Simulation summary

Task: estimate the DFT (PBE) result for ScBiO2Te in I4mm.
Answer: volume per atom 18.7 Å³ per atom

Task: estimate the PET-OMAD-S (machine-learned potential) result for Rb3Au3Sb2 in R-3m (-0.75% uniaxial strain along [0001]).
Answer: volume per atom 31.9 Å³ per atom
Experimentally, unstrained Rb3Au3Sb2 (R-3m) has a volume of 32.49 Å³/atom (diffraction).

Task: estimate the optB88-vdW result for 1T-hafnium disulfide.
Answer: volume per atom 22.3 Å³ per atom

Q: What does DFT (r2SCAN) give for delafossite CuRhO2 (+0.8% [1-100] uniaxial strain)?
A: The volume per atom is 11.8 Å³ per atom.
In experiments on unstrained CuRhO2 (R-3m), the volume is 11.71 Å³/atom (diffraction).

Q: What does PET-MAD-S 1.6 (machine-learned potential) give for monoclinic Zn4Se2STe in #6?
A: The volume per atom is 23.3 Å³ per atom.

Q: What does PBEsol+D3(BJ) give for 2H-tin disulfide (under biaxial strain of +3% in the (0001) plane)?
A: The volume per atom is 21.5 Å³ per atom.

Q: What does DFT (PBEsol) give for monoclinic GeSi2 in #12 (+2.4% [100] uniaxial strain)?
A: The volume per atom is 21.3 Å³ per atom.

Q: What does PET-MAD-S 1.6 (machine-learned potential) give for cubic barium zirconate (+2.4% [111] uniaxial strain)?
A: The volume per atom is 15.0 Å³ per atom.
As measured, unstrained BaZrO3 (Pm-3m) has a volume of 14.73 Å³/atom (diffraction).